Simulation summary

Q: What does r2SCAN+D3(BJ)-ATM give for HfTi₂VO₈ in Pm (+2.4% uniaxial strain along [100])?
A: The largest local spin magnetic moment μ_spin is 0.786 Bohr magnetons.

Task: estimate the GGA-PBEsol result for Fe₆CoPdNi₂ in P4mm.
Answer: near-Fermi-level density of states (DOS, window half-width ≈ 0.2 eV) 0.934 states/eV per atom, spin polarisation in the vicinity of the Fermi level -45.85 % and largest local spin magnetic moment μ_spin 2.758 Bohr magnetons

Q: What does GGA-PBEsol give for Mg2AsI in R3m (+3% uniaxial strain along [11-20])?
A: The mean lateral strain ε_lat is -1.122 %.

Q: What does PET-OMAD-S+D3(BJ) (machine-learned potential) give for α-sodium metaaluminate in R-3m?
A: The average volume per atom is 9.2 Å3/atom.

Q: What does PBE+U give for BeZnS₂ in R3m (+3% biaxial strain in the (0001) plane)?
A: The average volume per atom is 18.2 Å3/atom.

Task: estimate the PET-OMAD-S (machine-learned potential) result for Ti3Ta3Ru4Cu2 in P-3m1.
Answer: average volume per atom 14.7 Å3/atom

Q: What does GGA-PBE give for CsBiF6 in R-3 (-0.5% biaxial strain in the (0001) plane)?
A: The strain energy is 0.357 meV atom⁻¹ and the mean biaxial stress (tension positive) is -0.137 GPa.

Q: What does optB88-vdW give for Ni₆SbSe₂ in I4mm?
A: The E_form is -0.16 eV/atom.

Q: What does r2SCAN+D3(BJ) give for trigonal tellurium (-0.8% biaxial strain in the (0001) plane)?
A: The strain energy is 0.448 meV atom⁻¹ and the mean biaxial stress (tension positive) is -0.215 GPa.

Task: estimate the PET-OMat-S+D3(BJ) (machine-learned potential) result for C in Fd-3m.
Answer: average volume per atom 5.6 Å3/atom
As measured, it has a volume of 5.67 Å³/atom (323 K, diffraction).

Q: What does GGA-PBE give for LaScAl₂O₆ in I-42m?
A: The mh* (harmonic average over directions) is 1.022 m0.

Task: estimate the GGA-PBE result for BiRuO₃ in R3c.
Answer: E_form -0.90 eV/atom

Task: estimate the GGA-PBEsol result for Co₅Ge₂Si₃ in P4/mmm (+1.5% biaxial strain in the (001) plane).
Answer: calculated Eg 0.00 eV

Q: What does GGA-PBE give for clausthalite (lead(II) selenide)?
A: The K0 is 47 GPa.
As measured, it has a bulk modulus of 50 GPa.

Task: estimate the r²SCAN result for wurtzite gallium(III) nitride in P6₃mc (+2% biaxial strain in the (0001) plane) (remark: without LO-TO splitting).
Answer: ω_max(Γ) 681 1/cm
In the lab, unstrained GaN (P63mc) shows a highest zone-centre phonon of 692 cm⁻¹ (300 K, inelastic x-ray scattering).

Q: What does AM05 give for calcium carbonate (CaCO₃) in Pnma (+0.8% biaxial strain in the (001) plane)?
A: The calculated Eg is 4.78 eV.

Q: What does GGA-PBEsol give for an atomically thin sheet of As₂SeTe₂ (on the lattice of Sb2SeTe2)?
A: The CBM depth below vacuum is 5.21 eV.

Task: estimate the r²SCAN result for cubic perovskite caesium calcium bromide (at 1.5 GPa).
Answer: average volume per atom 35.2 Å3/atom

Task: estimate the PET-MAD-S 1.6 (machine-learned potential) result for In₂GaPSb₂ in C2/m.
Answer: softest optical mode frequency at q = 0 (negative if unstable) -162.3 1/cm

Task: estimate the GGA-PBE result for MAX-phase Ti₂CGa.
Answer: near-Fermi-level density of states (DOS, window half-width ≈ 0.2 eV) 0.342 states/eV per atom

Q: What does SevenNet-0 (machine-learned potential) give for Ta₃NbS₄Se₄ in P3m1 (remark: doubtful: it includes the strain energy of another functional's geometry)?
A: The E_form is -0.91 eV/atom.

Q: What does DFT-LDA give for Co₃Cu₃Sb₂ in P4mm (remark: doubtful)?
A: The average volume per atom is 12.7 Å3/atom.

Task: estimate the PET-OMat-S (machine-learned potential) result for BaMg₂Bi₂ in P-3m1 (remark: without LO-TO splitting).
Answer: ω_max(Γ) 219 1/cm

Task: estimate the SevenNet-l3i5 (machine-learned potential) result for InLiSe in P4/mmm.
Answer: average volume per atom 26.3 Å3/atom

Task: estimate the PET-OMat-S (machine-learned potential) result for SmLaSb₂Te₂ in P4mm (+1.5% biaxial strain in the (100) plane, other dimensions held).
Answer: strain energy 4.871 meV atom⁻¹ and mean biaxial stress (tension positive) 1.647 GPa

Q: What does MACE-MPA-0 (machine-learned potential) give for Mg₃Cd₅O₈ in P3m1?
A: The softest optical mode frequency at q = 0 (negative if unstable) is 25.84 1/cm.

Task: estimate the PBE+D3(BJ) result for MoSeTe in R3m.
Answer: a-axis length 3.395 Å, unit-cell parameter c 19.73 Å, volumetric mass density 7.649 g/cm3 and average nearest-neighbor distance 2.596 Å

Task: estimate the r²SCAN result for rock-salt sodium fluoride.
Answer: electron effective mass 0.57 m0

Task: estimate the r²SCAN result for Sn₆SiC₅ in Cm.
Answer: a-axis length 14.48 Å, cell length b 3.263 Å, unit-cell parameter c 10.48 Å, volumetric mass density 5.942 g/cm3, average nearest-neighbor distance 2.006 Å and lattice angle β of the conventional cell 115.4 degrees

Q: What does GGA-PBEsol give for Pb₃Tl₂O₅F₂ in I4/mmm (on the lattice of Pb3In2O5F2)?
A: The average nearest-neighbor distance is 2.278 Å and the mean bond length between the Tl site and its 6 nearest neighbours is 2.157 Å.

Q: What does GGA-PBE give for monoclinic gallium(III) oxide (remark: doubtful: it includes the strain energy of another functional's geometry)?
A: The ΔE (vs. R-3c phase) is -27.68 meV atom⁻¹.

Q: What does r²SCAN give for Fe5Pt2Ni3 in P2/m (at 8 GPa)?
A: The near-Fermi-level density of states (DOS, window half-width ≈ 0.2 eV) is 0.557 states/eV per atom, the spin polarisation in the vicinity of the Fermi level is -49.36 % and the largest local spin magnetic moment μ_spin is 2.946 Bohr magnetons.